DFT results

Ag8In3 [P21/m, No. 11] was studied in r2SCAN, where its atomic volume equals 18.5 Å³/atom.

Within r2SCAN, Ba3HfTa4O15 [Pc] is found to have an atomic volume of 14.1 Å³/atom.

In the lab, GaLa3OS5 (Pnma) shows a volume of 21.67 Å³/atom (diffraction). Within r2SCAN, GaLa3OS5 [Pnma, No. 62] is found to have an atomic volume of 22.0 Å³/atom.

Within r2SCAN, Na3O4V [Pmn21, No. 31] is found to have an atomic volume of 14.7 Å³/atom.

Within r²SCAN+rVV10, Al2Mg2SSe4 [P-3m1, No. 164] is found to have an atomic volume of 22.4 Å³/atom.

PbS2Tl2 [P-3m1, No. 164] was studied in r²SCAN+rVV10, where its atomic volume equals 28.6 Å³/atom.

AuCa16O32Si7 [Cm, No. 8] was studied in HSEsol, where its atomic volume equals 13.6 Å³/atom.

BaC2O2N4·3H2O [Pnma, No. 62] was studied in r²SCAN+rVV10, where its atomic volume equals 10.8 Å³/atom.

Within r2SCAN, GaTa [Pnma, No. 62] is found to have an atomic volume of 16.2 Å³/atom.

Within r2SCAN, Nb4O32PtSr23 [Amm2, No. 38] is found to have an atomic volume of 17.3 Å³/atom.

Within r²SCAN+rVV10, FeZn15Sn16Sb16As16 [P1] is found to have an atomic volume of 27.9 Å³/atom.

Within r²SCAN+U, CrF6In3 [R-3, No. 148] is found to have an atomic volume of 16.5 Å³/atom.